DFT results

PBEsol run on VNi2, thin film exposing the (001) face, about 8 Å thick, with Pt for the outermost Ni finished: work function = 5.2 eV
LDA run on Si2GeSn (Pmm2), neutral antisite silicon on the germanium sublattice (Si_Ge), 32-atom cell, from the pure elements finished: formation energy = 0.1 eV
PBEsol0 run on Al4AsP2Sb (Cm) (remark: doubtful: it includes the strain energy of another functional's geometry) finished: energy of mixing from Al4As3Sb and Al4P3Sb in the Cm structure = -1.579 meV/atom
PBE run on copper (Cu), substitutional cobalt atom (Co_Cu), 1 in 27 finished: substitution energy = 0.6 eV
PET-OMat-S (machine-learned potential) run on KCo2In9 (P6/mmm), neutral indium vacancy defect (Vac_In) (10-fold site), 24-atom cell, from the pure elements finished: formation energy = 0.9 eV
PBEsol run on C54 TiGe2 (Fddd) finished: lattice constant a = 4.992 Å, lattice constant b = 8.526 Å, lattice constant c = 8.733 Å, density = 6.902 g/cm³, mean distance to the nearest neighbour = 2.609 Å, shortest distance between two atoms = 2.609 Å; vs observed: a = 8.618, b = 5.037, c = 8.796 Å (powder XRD, on the paper's own axes), density 6.69 g/cm³ (TiSi2 type, X-ray)
PBE+D3(BJ) run on Hf3SSe5 (P3m1), neutral selenium vacancy defect (Vac_Se) (site 3 of 5), 63-atom cell, from the pure elements (remark: doubtful) finished: formation energy = 3.4 eV
revPBE run on CdHg2Zn3Se3Te3 (P31m) finished: shear modulus (Hill average) = 14.04 GPa, Young's modulus (Hill average) = 37.49 GPa, highest zone-centre vibration of the computed cell = 179.7 cm⁻¹, Poisson's ratio (Hill average) = 0.335, longitudinal speed of sound in a polycrystal = 3.112 km/s, transverse speed of sound in a polycrystal = 1.548 km/s
PBE run on V2Si3C5 (P3m1) finished: lattice constant a = 3.117 Å, lattice constant c = 12.98 Å
r2SCAN+rVV10 run on aluminum (Al) finished: Drude plasma energy (mean over directions) = 12.38 eV, resistivity times mean free path, ρλ (mean over directions) = 5.219 10⁻¹⁶ Ω m²; vs observed: plasma energy 14.75 eV (fcc, optical), product of resistivity and mean free path 7.6 10⁻¹⁶ Ω m² (single crystal, by Fuchs' model, residual resistivity against thickness)
r2SCAN+D3(BJ)-ATM run on Ge5SiN8 (I-4), neutral nitrogen vacancy defect (Vac_N) (next to 2 Ge and 1 Si), 28-atom cell finished: net spin moment of the cell = 1 μB, largest spin moment on one atom = 0.099 μB
PBE run on indium (In), thin film exposing the (001) face, about 7 Å thick, with Ag for the outermost In finished: density of states within about 0.2 eV of the Fermi level = 0.308 states/eV per atom
WC run on (001) alpha-cristobalite silica surface (P41212), 8.9 Å film finished: ionization energy = 7.9 eV; vs observed: SiO2 (amorphous): ionisation energy 9.4 eV
PBEsol run on (110) tetragonal tungsten disilicide surface, 4.6 Å film (remark: doubtful: it includes the strain energy of another functional's geometry) finished: surface energy = 2.5 J/m2
PBEsol run on InGaO3 (R32), nitrogen atom occupying an oxygen lattice site (N_O) (next to 2 Ga and 2 In), 8.33% N finished: net spin moment of the cell = 1 μB, largest spin moment on one atom = 0.459 μB
PBEsol run on monoclinic sodium carbonate, boron atom occupying a carbon lattice site (B_C), 12.5% B finished: net spin moment of the cell = 0.996 μB, largest spin moment on one atom = 0.242 μB
PBEsol run on (100) AuCuAl4 surface (I422), 9.2 Å film finished: mean distance to the nearest neighbour = 2.510 Å, distance between the film's outermost nuclei = 7.349 Å, shortest distance between two atoms = 2.458 Å
PBE run on Ba3Zn2As4 (C2/m) finished: volume = 29 Å³/atom; vs observed: volume 28.08 Å³/atom (296 K, diffraction)
PBE run on NiCuAl (Imm2), (100) surface, 5.5 Å film finished: work function = 4.3 eV
PBEsol run on Ge2Sb2Te5 (Cm), (010) surface, 6.0 Å film finished: ionization energy = 4.4 eV
PBE run on Au (Fm-3m), (111) surface, 7.0 Å film (remark: doubtful: it includes the strain energy of another functional's geometry) finished: surface energy = 0.6 J/m2; vs observed: Au (Fm-3m): mean surface energy 1.35 J/m²
WC run on titanium nitride (TiN), (110)-oriented surface, 5.9 Å film finished: density of states within about 0.2 eV of the Fermi level = 0.458 states/eV per atom
r2SCAN run on Re3MoO12 (P4/mmm), fluorine atom occupying an oxygen lattice site (F_O) (site 4 of 4), 1 in 24 finished: lattice constant a = 5.326 Å, lattice constant c = 7.508 Å, mean distance from the doped site to its 2 nearest neighbours = 1.980 Å, change in volume per atom = 0.499 %
PBE run on (11-20) HfZrCN surface (R3m), 4.9 Å film finished: density of states within about 0.2 eV of the Fermi level = 0.414 states/eV per atom
PBEsol run on GeSb2Se2Te2, neutral selenium vacancy defect (Vac_Se) (6-fold site) in a sheet, 28-atom cell (remark: doubtful) finished: ionization energy = 5.7 eV
HSE06@PBE run on HgSO4, Al substituting for Hg in a sheet, 1 in 4 finished: calculated widest gap near the Fermi level = 2.349 eV, calculated gap between filled and empty levels = 1.511 eV, net spin moment of the cell = 1 μB, largest spin moment on one atom = 0.404 μB
PBEsol run on LuAgV4O12 (P-1), neutral O vacancy (site 6 of 6), 36-atom cell finished: mean outward shift of the defect site's first shell of neighbours = 0.167 Å, largest shift of a host atom = 0.185 Å
PBEsol run on HgZn3S2Se2 (Amm2) finished: formation energy = -0.6 eV/atom
r2SCAN run on (100) Ti2PtNiSi2 surface (Pmn21), 5.6 Å film finished: surface energy = 2.5 J/m2
HSEsol run on (11-20) MgSnSSe surface (R3m), 7.8 Å film finished: calculated band gap = 1.9 eV
PBEsol run on CdCuGeO4 (Pmc21) finished: net magnetic moment = 0.1 μB/atom
PBE run on LiAgF2 (Pmn21) finished: calculated band gap = 1.2 eV